Calculated properties

Within HSE, Tl$_3$TeBr (#12) (+3% biaxial (100) strain at constant perpendicular cell length) is found to have a computed direct gap E$_g$,dir of 1.205 eV, an E$_{strain}$ of 6.111 meV per atom and an average in-plane stress (tensile positive) of 0.772 GPa. bulk Janus 3R-MoSSe (6 GPa) was studied in r²SCAN+rVV10, where its computed direct gap E$_g$,dir equals 1.798 eV. ordered CuIn$_{0.5}$Al$_{0.5}$S$_{0.5}$Se$_{1.5}$ (#1) was studied in HSE12s, where its computed direct gap E$_g$,dir equals 1.818 eV. Within HSE06+D3(BJ), stibnite Sb2S3 (Pnma) (+3% biaxial strain in the (001) plane) is found to have a computed direct gap E$_g$,dir of 1.762 eV. In the lab, unstrained Sb2S3 (Pnma) shows a smallest direct gap of 1.72 eV (single crystal, optical absorption). Within HSE, CuAl2Se3Cl (Cm) is found to have a computed direct gap E$_g$,dir of 2.554 eV. Rb$_2$TlTaSe$_4$ (rubidium thallium tantalum selenide) (#121) was studied in TM, where its computed direct gap E$_g$,dir equals 2.300 eV. 8H-zinc sulphide (#186) (+1.6% biaxial (11-20) strain at constant perpendicular cell length) was studied in HSE, where its computed direct gap E$_g$,dir equals 3.203 eV. Measurements on unstrained ZnS (8H, P63mc) find a band gap of 3.83 eV. Within DD-r²SCANH, MgCdZnO$_3$ (magnesium cadmium zinc oxide) (#156) (uniaxial strain ∥ [1-100]: -1.5%) is found to have a computed direct gap E$_g$,dir of 2.277 eV. cubic thoria (uniaxial strain ∥ [111]: -0.75%) was studied in RS-DDH, where its computed direct gap E$_g$,dir equals 6.674 eV. Experimentally, unstrained ThO2 (fluorite (cubic), Fm-3m) has a band gap of 5.4 eV (single crystal, spectroscopic ellipsometry). Pb$_7$Se$_4$Te$_3$ (#160) was studied in HSE, where its computed direct gap E$_g$,dir equals 0.900 eV. Within PBEsol+D3(BJ), SrAl2S4 (I422) (+1.6% biaxial strain in the (110) plane) is found to have a computed direct gap E$_g$,dir of 3.607 eV. CdAs2O6 (P-31m) was studied in HSE, where its computed direct gap E$_g$,dir equals 4.363 eV. Within HSE, Mg$_2$WO$_5$ (magnesium tungsten oxide) (#63) is found to have a computed direct gap E$_g$,dir of 4.269 eV. ordered Mg$_{0.2}$Zn$_{0.8}$Se$_{0.2}$Te$_{0.8}$ (#44) was studied in HSE, where its computed direct gap E$_g$,dir equals 2.266 eV. KCs2P (Fm-3m) was studied in MN15, where its computed direct gap E$_g$,dir equals 2.461 eV. Within HSE, ordered CdS$_{0.625}$Te$_{0.375}$ (#156) is found to have a computed direct gap E$_g$,dir of 0.704 eV.